Calculations on Pb5S2Se2Te (space group R3m) with MACE-MPA-0 (machine-learned potential) yield an average volume per atom of 30.0 Å³/atom. Calculations on Cu3Au3As2 (space group Fmmm) with optB88-vdW yield a conduction-band effective mass of 0.24 m_e. With DFT-PBEsol, we obtain for NaLi₂BrI₂ (space group I4/mmm, no. 139) (at 3 GPa) a theoretical minimum direct band gap of 4.370 eV. With DFT-HSE06, we obtain for SrCr2C2 (space group I4/mmm) a magnetization M of 0.97 μB/atom. Experimentally, MgSiAs2 (I-42d) has an optical gap of 1.83 eV (at an unstated temperature). Calculations on MgSiAs2 (space group Pna21) with r2SCANh yield a theoretical bandgap energy of 2.23 eV. Calculations on GaAlB₂N₄ (space group Amm2, no. 38) with PET-OMat-S (machine-learned potential) yield a lowest zone-center optical phonon frequency (negative if imaginary) of 189.9 1/cm. With DFT-PBEsol, we obtain for NaInS₂ (space group R3m, no. 160) a theoretical minimum direct band gap of 1.897 eV. Calculations on VPtGe (space group P2₁/m, no. 11) (+3% biaxial strain in the (100) plane) with DFT-r2SCAN yield a longest center-to-vertex distance in the V coordination polyhedron of 3.007 Å and an ε_⊥ (normal to the (100) plane) of -3.367 %.